Computed values

SrY4Si3O13 (space group P-6)
functional: r2SCAN
formation enthalpy: -3.6 eV per atom

zinc-blende GaN (space group F-43m)
functional: r²SCANh
calculated lowest direct bandgap: 2.93 eV
bandgap calculated with spin–orbit coupling (SOC): 2.93 eV
density ρ: 6.16 g cm⁻³
energy above the convex hull of competing phases: 8 meV atom⁻¹
expt.: band gap = 3.23 eV (β, 300 K, direct), band gap = 3.23 eV (cubic, 300 K), density = 6.095 g/cm³ (zincblende)

ordered Mg0.75Zn0.25O (space group Pmn21)
functional: HSE06
calculated lowest direct bandgap: 4.52 eV

GdMgSn (space group I4/mmm), (001) surface plane
functional: r2SCAN
specific surface energy: 0.8 J m⁻²

PbHfO4 (space group P2/c), (010) surface plane
functional: r2SCAN
specific surface energy: 1.0 J m⁻²

Nd3Cu3Sb4 (space group R3m)
functional: r²SCAN+rVV10
lowest energy change on exchanging the positions of two dissimilar atoms: 1.17 eV

Lu20Pa3HfZrAl15C32 (space group Cm)
functional: r2SCAN
net magnetic moment μ: 0.0 μB/atom

VO(OH) (space group I4/m)
functional: r2SCAN
net magnetic moment μ: 0.5 μB/atom

Ti2Ta2Mo3Si2N10 (space group R3m), (0001) surface plane
functional: r2SCAN
specific surface energy: 0.0 J m⁻²

Sc4Os3In (space group Cmmm), (010) surface plane
functional: r2SCAN
specific surface energy: 1.8 J m⁻²

Sr2Zn3O5 (space group Immm), (010) surface plane
functional: r2SCAN
specific surface energy: 0.8 J m⁻²

SrCdO2 (space group R-3m)
functional: r2SCAN
cell volume per atom: 20 Å^3/atom

La6SiTe5 (space group P-3m1), (01-14) surface plane
functional: the study of adsorption in HSE06 (starting from r²SCAN+D4's structures)
energy of hydrogen adsorption with the Heyd–Scuseria–Ernzerhof (HSE06) functional: -0.35 eV

BaIrAl4Si2 (space group P4/mmm)
functional: r2SCAN
modulus of elasticity in shear: 57 GPa
Young's modulus E: 143 GPa

CoNi3Pt2 (space group C2/m)
functional: r2SCAN
bulk elastic modulus: 216 GPa

Li7BiS2 (space group C2/m), (310) surface plane
functional: r²SCAN+rVV10
ionization energy: 3.4 eV

PbTa7O19 (space group C2)
functional: r2SCAN
formation enthalpy: -2.9 eV per atom

Hf3WC4 (space group P63/mmc), (10-10) surface plane
functional: r2SCAN
vacuum work function: 3.8 eV

CoPd (space group Cmcm), (100) surface plane
functional: RPBE
specific surface energy: 1.5 J m⁻²

Sr3Ge2Sb4 (space group Cc)
functional: r²SCANh
net magnetic moment μ: 0.0 μB/atom

CaPb2CdTe2O12 (space group P-3), (0001) surface plane
functional: band alignment in G0W0 (on r²SCAN's bands)
E_vac − E_VBM at the G0W0 level: 7.52 eV
E_vac − E_CBM (G0W0, most stable face): 4.37 eV

Cu2Al2Ge (space group P-3m1), (10-10) surface
functional: r2SCAN
specific surface energy: 0.6 J m⁻²

Ac5Sb4F3 (space group P-1)
functional: r²SCAN+rVV10
formation enthalpy: -2.5 eV per atom

TmAgSi (space group P-62m)
functional: r2SCAN
modulus of elasticity in shear: 64 GPa
Young's modulus E: 158 GPa

ordered Ba0.5Sr1.5GaNbO6 (space group P42/mcm)
functional: r2SCAN
cell volume per atom: 12 Å^3/atom

LiCuZnAl2S5 (space group C2221), P-for-S substitution
functional: the study of a defect (r²SCAN, against HSE06's band edges, with one trapped carrier's self-interaction removed)
E_form (mid-gap Fermi level, growth conditions favoring the defect): 0.12 eV

TaCoPtZn (space group F-43m), (221) surface plane
functional: r2SCAN
specific surface energy: 2.5 J m⁻²

NbN (space group P-62m)
functional: PBEsol
modulus of elasticity in shear: 177 GPa
Young's modulus E: 445 GPa
expt.: NbN (hexagonal epsilon, P63/mmc): shear modulus = 201 GPa (ceramic, 300 K, ultrasonic measurements); NbN (phase not stated): Young's modulus = 493 GPa

Nb2O5 (space group I4/m)
functional: r2SCAN
formation enthalpy: -2.8 eV per atom
expt.: Nb2O5 (phase not stated): formation enthalpy = -463.2 kcal/mol, or -2.869 eV/atom (298 K)

TaRu4Al3 (space group Im-3m)
functional: r2SCAN
bulk elastic modulus: 240 GPa

MgO (space group P-6m2)
functional: r2SCAN
density ρ: 3.57 g cm⁻³
energy above the convex hull of competing phases: 85 meV atom⁻¹
cohesive energy: 5.16 eV per atom
expt.: MgO (Fm-3m): cohesive energy = 998.57 kJ/mol (standard enthalpy of atomisation at 298 K); MgO (periclase, Fm-3m): density = 3.6 g/cm³ (specific gravity)

LiHfCu2 (space group I-42m)
functional: PBEsol
net magnetic moment μ: 0.0 μB/atom